Task: estimate the GGA-PBEsol result for tetragonal Hf5Mn4Fe in No. 123.
Answer: formation enthalpy -0.21 eV/atom

Q: What does r²SCAN give for hexagonal TaCoRu in No. 194?
A: The formation enthalpy is -0.24 eV/atom.

As measured, NiHf (Cmcm) has a formation enthalpy of -96.7 kJ/mol (by direct synthesis calorimetry).
Q: What does RPA@r2SCAN give for B2 NiHf in Pm-3m (remark: doubtful: it includes the strain energy of another functional's geometry)?
A: The formation enthalpy is -0.38 eV/atom.

Q: What does r²SCAN give for Lu4Sb2BiAs in R-3m (R-3m order with 20% unlike pairs)?
A: The formation enthalpy is -1.25 eV/atom.

Q: What does GGA-PBEsol give for tetragonal Sr2Mn2OSe2F2 in No. 139 (in the ferromagnetic phase)?
A: The formation enthalpy is -2.08 eV/atom.

Q: What does MS-B86bl give for trigonal ZnHgSSe in No. 156?
A: The formation enthalpy is -0.36 eV/atom.

Task: estimate the GGA-PBEsol result for CuHgInTe3 in Cm.
Answer: formation enthalpy -0.19 eV/atom

Task: estimate the MACE-MPA-0 (machine-learned potential) result for orthorhombic Zn2AuGaSe4 in No. 38.
Answer: formation enthalpy -0.47 eV/atom

Q: What does SevenNet-0 (machine-learned potential) give for tetragonal Fe6Mn3PdNi2 in No. 123?
A: The formation enthalpy is -0.01 eV/atom.

Task: estimate the SCAN result for trigonal Li3AgLu4Te8 in No. 164 (remark: doubtful: it includes the strain energy of another functional's geometry).
Answer: formation enthalpy -1.25 eV/atom

Task: estimate the rSCAN result for orthorhombic MoCr2C in No. 63 (remark: doubtful: it includes the strain energy of another functional's geometry).
Answer: formation enthalpy 0.05 eV/atom

Q: What does HSE give for tetragonal Y2As in No. 129?
A: The formation enthalpy is -1.08 eV/atom.

Task: estimate the GGA-PBEsol result for monoclinic LaCu2BiO2Te2 in No. 8 (remark: doubtful: it relaxed to a cell whose proportions differ from the given one's by over 8%).
Answer: formation enthalpy -1.26 eV/atom

Task: estimate the DFT-LDA result for triclinic ZrSnPt2Se8 in No. 1 (remark: doubtful: it includes the strain energy of another functional's geometry).
Answer: formation enthalpy -0.59 eV/atom

Q: What does vdW-DF2 give for monoclinic Re2MoTe6 in No. 12?
A: The formation enthalpy is 0.13 eV/atom.

Q: What does r²SCAN give for tetragonal Mn3GeTe4 in No. 121 (remark: not the ground state)?
A: The formation enthalpy is -0.35 eV/atom.

Task: estimate the GGA-PBEsol result for hexagonal YSeH in No. 187.
Answer: formation enthalpy -1.53 eV/atom

Q: What does MACE-MPA-0 (machine-learned potential) give for monoclinic Ti2Rh2MgZn in No. 12?
A: The formation enthalpy is -0.53 eV/atom.

Task: estimate the AM05 result for tetragonal MgIr2Sn2 in No. 129.
Answer: formation enthalpy -0.09 eV/atom

Task: estimate the mBEEF result for Mg2Ge2P3As in Pm (remark: doubtful: it includes the strain energy of another functional's geometry).
Answer: formation enthalpy -0.30 eV/atom

Q: What does SevenNet-l3i5 (machine-learned potential) give for monoclinic Mo3Nb7 in No. 12?
A: The formation enthalpy is -0.08 eV/atom.

Q: What does GGA-PBEsol give for Ag2ZnSnSeTe3 in Cm?
A: The formation enthalpy is -0.18 eV/atom.

Q: What does HSE give for rhombohedral LiBrF6 in No. 166?
A: The formation enthalpy is -1.20 eV/atom.

Task: estimate the DFT-LDA result for rhombohedral Ge3SbO4F3 in No. 146 (remark: doubtful: it includes the strain energy of another functional's geometry).
Answer: formation enthalpy -1.72 eV/atom

Q: What does GGA-PBEsol give for tetragonal Rb2MgCl2Br2 in No. 139?
A: The formation enthalpy is -1.91 eV/atom.

Q: What does r²SCAN give for tetragonal RuMo2SiN2 in No. 99?
A: The formation enthalpy is -0.26 eV/atom.

Task: estimate the r²SCAN result for monoclinic In5BP4Sb2 in No. 6.
Answer: formation enthalpy -0.17 eV/atom

Task: estimate the GGA-PBEsol result for orthorhombic Ba3SiF2 in No. 71.
Answer: formation enthalpy -1.91 eV/atom

Task: estimate the DFT-LDA result for Rb4ZrTiAs4 in I222 (remark: doubtful: it includes the strain energy of another functional's geometry).
Answer: formation enthalpy -0.63 eV/atom

Task: estimate the DFT-LDA result for orthorhombic Sr4TeSe3 in No. 74 (remark: doubtful: it includes the strain energy of another functional's geometry).
Answer: formation enthalpy -2.11 eV/atom

Task: estimate the GGA-PBEsol result for orthorhombic BaSr2Ag4 in No. 71.
Answer: formation enthalpy -0.26 eV/atom

Q: What does HSE give for trigonal SrZn5P4 in No. 164 (remark: doubtful: it includes the strain energy of another functional's geometry)?
A: The formation enthalpy is -0.44 eV/atom.